Calculated properties

formula & space group & case & theory & remark & volume per atom [Å^3/atom] & experiment \\
\hline
PuBr3-type neodymium tribromide & - & - & r2SCAN+D3(BJ) & - & 29.7 & - \\
SrCaMg4O6 & C2/m & +1% biaxial strain in the (001) plane & PBEsol & - & 11.9 & - \\
strontium zinc bismuth fluoride (SrZnBiF) & P4/nmm & +1.5% (001) biaxial strain & r2SCAN+SOC & - & 23.1 & - \\
scandium calcium tantalum oxide (ScCa2TaO6) & Fm-3m & - & MACE-MPA-0 (machine-learned potential) & - & 13.2 & - \\
lutetium scandium silver oxide (Lu2ScAgO6) & P-1 & - & PBEsol & - & 12.2 & - \\
MnPd2Ga intermetallic & Fm-3m & - & PBEsol & - & 14.2 & - \\
Hf5Al4 intermetallic & P6_3/mcm & - & r2SCAN+SOC & - & 19.1 & - \\
Bi2Se & P-3m1 & - & GFN1-xTB (tight binding) & - & 28.8 & - \\
strontium palladium chloride (SrPdCl6) & R-3 & - & LDA & - & 23.4 & - \\
NbAu intermetallic & P4/mmm & - & LDA & - & 16.6 & - \\
Ga3AlPBi3 & Pmm2 & - & HSE06 & - & 28.7 & - \\
manganese germanide (Mn2Ge) & P6_3/mmc & - & mBEEF & doubtful & 13.6 & - \\
β-Mn2V2O7 & C2/m & - & HSE06 & - & 12.9 & volume 12.85 Å³/atom (diffraction) \\
scandium titanium tantalum oxide (ScTiTaO6) & P-31c & - & HSE06 & - & 11.4 & - \\
lanthanum nickel oxide (LaNiO3) & Imma & -3% (001) biaxial strain & PET-OMat-S (machine-learned potential) & - & 11.3 & unstrained LaNiO3 (R-3c): volume 11.25 Å³/atom (diffraction) \\
HfTi2Ga4 & Immm & - & PBEsol & - & 16.1 & - \\
Ni9AlSn2 intermetallic & I4/mmm & I4/mmm-ordered, unlike-pair fraction 56% & PBEsol & - & 11.9 & - \\
calcium dihydride & Fm-3m & +1% (001) biaxial strain & mBEEF & - & 14.3 & unstrained CaH2 (Pnma): volume 12.25 Å³/atom (150 K, diffraction) \\
calcium europium aluminum germanide (CaEu2Al6Ge6) & P-31m & -4.5% (0001) biaxial strain & PBEsol & - & 20.0 & - \\
Al2Rb2As2O & C2/m & - & r²SCAN & - & 24.2 & - \\
Ag2LaGeSb & P4/nmm & - & r²SCAN & - & 23.3 & - \\
WIr3 & Pm-3m & - & LDA & - & 14.1 & WIr3 (P63/mmc): volume 14.35 Å³/atom (diffraction) \\
BaSiN2 & I-42d & - & r²SCAN & - & 14.4 & BaSiN2 (Cmce): volume 15.09 Å³/atom (150 K, diffraction) \\
sodium copper chloride (Na4CuCl5) & R3m & - & MACE-MPA-0 (machine-learned potential) & - & 28.3 & - \\
nickel platinum germanide (Ni6PtGe4) & P3m1 & - & PET-OMat-S (machine-learned potential) & - & 13.4 & - \\
RuBaSbO6 & P312 & - & SevenNet-0 (machine-learned potential) & - & 16.0 & - \\
YAgSe2 & C2/m & - & PBEsol & - & 24.7 & - \\
Sb3Te4 & P63/m & - & PET-OMAD-S (machine-learned potential) & - & 31.3 & - \\
La4PdAg3 & Pmm2 & +0.75% biaxial strain in the (001) plane & HISS+SOC & - & 28.9 & - \\
Pt5NiSb & P4/mmm & - & PBEsol & - & 16.2 & - \\
Ta4Ga3Al intermetallic & Pmm2 & uniaxial strain ε = +1% along [001] & PBEsol & - & 16.1 & - \\
SnY4S7 & P-3m1 & at 0.5 GPa & r2SCAN+rVV10 & - & 24.9 & - \\